Simulation summary

When Ruddlesden-Popper Sr2TiO4 (I4/mmm) (at 10 GPa) is calculated with SCAN, the calculated smallest direct gap is 2.636 eV. When monoclinic HfO2 (P2_1/c) is calculated with HSE06@PBE, the calculated smallest direct gap is 6.023 eV. Experimentally, it has a smallest direct gap of 5.61 eV (monoclinic, powder, 300 K, diffuse reflectance). We ran HSE06@PBE on cerussite (PbCO3) (-1% (001) biaxial strain) and found that its calculated smallest direct gap is 4.801 eV. In the lab, unstrained PbCO3 (Pnma) shows a band gap of 4.4 eV. When γ-GaSe (+3% (0001) biaxial strain) is calculated with GW (G₀W₀@PBE), the calculated smallest direct gap is 0.829 eV. In experiments on unstrained GaSe (R3m), the band gap is 2.01 eV (295 K, photoluminescence peak). We ran GGA-PBE on Mg1 O6 Zn5 (P3m1) and found that its calculated smallest direct gap is 0.966 eV. We ran DFT-LDA on YGaAlN3 (Cm) and found that its calculated smallest direct gap is 2.437 eV. When sphalerite (ZnS) (+1.6% (001) biaxial strain) is calculated with GLLB-SC, the calculated smallest direct gap is 3.562 eV. Measurements on unstrained ZnS (sphalerite, F-43m) find a band gap of 3.67 eV. We ran HSE06 hybrid DFT on a freestanding sheet of Sb2 Se2 Te1 and found that its calculated smallest direct gap is 1.397 eV. When S4 W1 Zr1 (P-6m2) is calculated with GFN1-xTB (tight binding) (remark: doubtful: it relaxed to a cell whose proportions differ from the given one's by over 8%), the calculated smallest direct gap is 0.424 eV. When Ge3 N8 Si3 (Cc) (+3% (001) biaxial strain) is calculated with PBE+D3(BJ), the calculated smallest direct gap is 2.665 eV. When As1 N1 Y2 (P3m1) is calculated with DFT-LDA, the calculated smallest direct gap is 1.293 eV. We ran r2SCAN meta-GGA on Ga1 In1 P2 (R3m) (in the InGaAs2 lattice) and found that its calculated smallest direct gap is 0.531 eV. In experiments on unstrained Ga0.5In0.5P (CuPt-ordered, R3m), the band gap is 1.85 eV (298 K, ordered alloy, smallest gap observed). When a sheet of Bi3SbSe6 (+1% uniaxial strain in its plane, at right angles to a shortest lattice vector) is calculated with PBE0@PBE, the calculated smallest direct gap is 2.099 eV. We ran DFT-LDA on In2 N5 Sc2 Y1 (R3m) and found that its calculated smallest direct gap is 1.651 eV. We ran PBE0 on Li3 O2 Rb1 (P-3m1) and found that its calculated smallest direct gap is 3.970 eV. We ran HSE06 hybrid DFT on Mo4 S5 Se3 (Pm) (Pm configuration, 35% heteroatomic pairs) and found that its calculated smallest direct gap is 1.611 eV. We ran GGA-PBE on TiSiO4 (Cmmm) and found that its calculated smallest direct gap is 1.022 eV. When Li2 Nb1 O6 Ta1 (R-3) (at 4 GPa) is calculated with HSE06@PBE, the calculated smallest direct gap is 4.991 eV. When Al2 Ga1 In1 N4 (P3m1) is calculated with HSE06 hybrid DFT, the calculated smallest direct gap is 2.326 eV. We ran WC on As1 Br1 Na1 Y1 (R3m) (-1% (0001) biaxial strain) and found that its calculated smallest direct gap is 1.983 eV. We ran GGA-PBE on γ-Si3N4 (Fd-3m) (+1% (001) biaxial strain, out-of-plane dimension fixed) and found that its calculated smallest direct gap is 3.212 eV. Experimentally, unstrained Si3N4 (Fd-3m) has a band gap of 4.85 eV (powder, soft X-ray emission and absorption). We ran PBE+D3 on Ba1 Ca1 Cl2 F2 (R3m) and found that its calculated smallest direct gap is 5.985 eV. When Ga1 N2 Sc1 (P3m1) is calculated with r2SCAN meta-GGA, the calculated smallest direct gap is 2.808 eV. We ran PBE0@PBE on Cd1 Mg1 S4 Zn2 (P3m1) (under uniaxial strain of -3% in the [0001] direction, other dimensions fixed) and found that its calculated smallest direct gap is 3.452 eV.